Q: What does DFT (PBEsol) give for In2Ga2Al3Sb7 in R3m?
A: The R(589 nm) is 42.67 %, the refractive index n (λ = 589 nm) is 4.122, the extinction coefficient k at 589 nm is 1.589, the refractive index n (λ = 193 nm) is 0.709 and the extinction coefficient k at 193 nm is 2.107.

Q: What does DFT (PBEsol) give for SrPd2SnP in I4mm (-1.2% biaxial strain in the (001) plane)?
A: The density of states within about 0.2 eV of the Fermi energy is 0.475 states/eV per atom, the strain energy per atom is 2.261 meV/atom and the ⟨σ_∥⟩ (tension positive) is -1.332 GPa.

Q: What does DFT (r2SCAN) give for Mo5Al2C3 in R-3m (on the lattice of Cr5Al2C3)?
A: The mean nearest-neighbour distance is 2.147 Å and the mean radius of the first coordination shell around the molybdenum site is 2.059 Å.

Task: estimate the DFT (r2SCAN) result for CaPdP in P63/mmc.
Answer: a-axis length 4.061 Å, lattice constant c 8.384 Å, ρ_calc 4.922 g/cc, mean nearest-neighbour distance 2.611 Å, min. Ca–1NN distance 3.145 Å and maximum first-shell bond length around calcium 3.145 Å

Task: estimate the DFT (r2SCAN) result for TaZr2TiN2 in Amm2.
Answer: volume 14.5 Å³ per atom

Task: estimate the DFT (LDA) result for CaPb2Te3 in I4/mmm.
Answer: volume 32.2 Å³ per atom

Task: estimate the PET-MAD-S 1.6 (machine-learned potential) result for Sr2PdLiAs2 in P-6m2 (-0.5% uniaxial strain along [010]).
Answer: strain energy per atom 0.157 meV/atom and axial stress under uniaxial loading (tensile positive) -0.397 GPa

Task: estimate the hybrid DFT (HSE06) result for 2H-CuAlO2 in P63/mmc (+2.4% uniaxial strain along [11-20], other dimensions held).
Answer: mean nearest-neighbour distance 1.879 Å, min. Cu–1NN distance 1.871 Å and maximum first-shell bond length around copper 1.871 Å

Task: estimate the HISS result for NbCo in R-3m.
Answer: density of states within about 0.2 eV of the Fermi energy 0.613 states/eV per atom, spin polarization near the Fermi level 14.59 %, largest local spin magnetic moment μ_spin 1.931 μB and relative energy E_rel (reference: Pmma structure) -289.7 meV/atom

Task: estimate the MACE-MPA-0 (machine-learned potential) result for InTaO4 in P21212.
Answer: total energy with respect to the P2/c-ordered phase 67.72 meV/atom

Q: What does hybrid DFT (HSE06) give for VNb2Cr2N5 in Imm2?
A: The calculated band gap is 0.00 eV.

Task: estimate the r2SCAN+SOC result for IrTl2BiO8 in Cmmm.
Answer: net magnetic moment μ 0.15 Bohr magnetons per atom

Task: estimate the PET-OMat-S (machine-learned potential) result for BaAgP in P63/mmc.
Answer: formation energy from the elements -0.74 eV atom⁻¹

Q: What does HSE06+D3(BJ) give for HfMo2Se8 in P-3m1?
A: The calculated band gap is 0.62 eV.

Q: What does DFT (r2SCAN) give for Li3GaTe4 in I-42m?
A: The formation energy from the elements is -0.61 eV atom⁻¹.

Q: What does DFT (r2SCAN) give for Ta3NbW2C3 in P3m1?
A: The K_0 is 282 GPa.

Q: What does hybrid DFT (HSE06) give for Hf2SnSe6 in C2/m?
A: The calculated smallest valence-to-conduction band gap at the same k-point is 1.521 eV.

Task: estimate the PET-OMat-S (machine-learned potential) result for CoPt2Ni5 in I4/mmm.
Answer: second-order elastic constant C44 121.3 GPa, Poisson's ratio from the Hill-averaged bulk and shear moduli 0.313, longitudinal wave speed c_L in a polycrystal 5.077 km s⁻¹, polycrystalline transverse sound velocity 2.649 km s⁻¹ and Debye characteristic temperature from elastic data 383.9 K

Q: What does hybrid DFT (HSE06) give for K4TlInCl6 in C2/m?
A: The volume is 32.7 Å³ per atom.

Q: What does DFT (LDA) give for TiSi2-type TiGe2 (+0.5% biaxial strain in the (010) plane)?
A: The density of states within about 0.2 eV of the Fermi energy is 0.373 states/eV per atom.

Q: What does DFT (r2SCAN) give for ErMoO4 in I41/amd (remark: doubtful: it includes the strain energy of another functional's geometry)?
A: The formation energy from the elements is -2.86 eV atom⁻¹.

Task: estimate the hybrid DFT (HSE06) result for Ca3SeTe2 in P-3m1.
Answer: ρ_calc 4.153 g/cc, mean nearest-neighbour distance 3.096 Å, a-axis length 4.403 Å, lattice constant c 10.82 Å and ⟨d_NN⟩ (Se site, 6-fold coordination) 3.033 Å

Task: estimate the DFT (r2SCAN) result for CoPd2IrGe8 in C2 (at 6 GPa).
Answer: maximum first-shell bond length around iridium 2.722 Å and volumetric change -3.953 %

Task: estimate the DFT (PBEsol) result for NbMo2CrN2 in P4mm (+1% biaxial strain in the (001) plane).
Answer: out-of-plane strain ε_⊥ for the (001) orientation -0.625 %

Q: What does hybrid DFT (HSE06) give for rutile MnO2?
A: The largest local spin magnetic moment μ_spin is 2.528 μB.
In experiments on it, the ordered moment is 2.34 μB (rutile, for Mn, neutron scattering).

Q: What does TASK give for PbInAsSe in R3m?
A: The calculated band gap is 1.32 eV.

Q: What does PBEsol+DMFT give for MnRuSi in Cm (on the lattice of MnFeSi)?
A: The long-time d-shell moment in the paramagnet (maximum over sites) is 2.320 μB and the largest instantaneous d-electron local moment is 2.738 μB.

Q: What does B3LYP give for Ni2BrCl3 in P-1 (P-1 order with 50% unlike pairs)?
A: The calculated band gap is 2.55 eV.

Task: estimate the hybrid DFT (HSE06) result for VAu3 in Pm-3m (spins up-up-down-down).
Answer: density of states within about 0.4 eV of the Fermi energy 0.380 states/eV per atom, largest local spin magnetic moment μ_spin 2.603 μB and energy relative to the ferromagnetically initialized solution 74.83 meV per V atom

Q: What does hybrid DFT (HSE06) give for CrPt2Ga in P4/mmm?
A: The calculated band gap is 0.00 eV.

Task: estimate the SevenNet-l3i5+D3(BJ) (machine-learned potential) result for ScLuAl2O6 in P-3m1.
Answer: second-order elastic constant C44 135.9 GPa, Poisson's ratio from the Hill-averaged bulk and shear moduli 0.292, longitudinal wave speed c_L in a polycrystal 7.500 km s⁻¹, polycrystalline transverse sound velocity 4.067 km s⁻¹ and Debye characteristic temperature from elastic data 611.2 K

Q: What does HISS give for IrNiAg2Al6 in Amm2?
A: The density of states within about 0.2 eV of the Fermi energy is 0.182 states/eV per atom.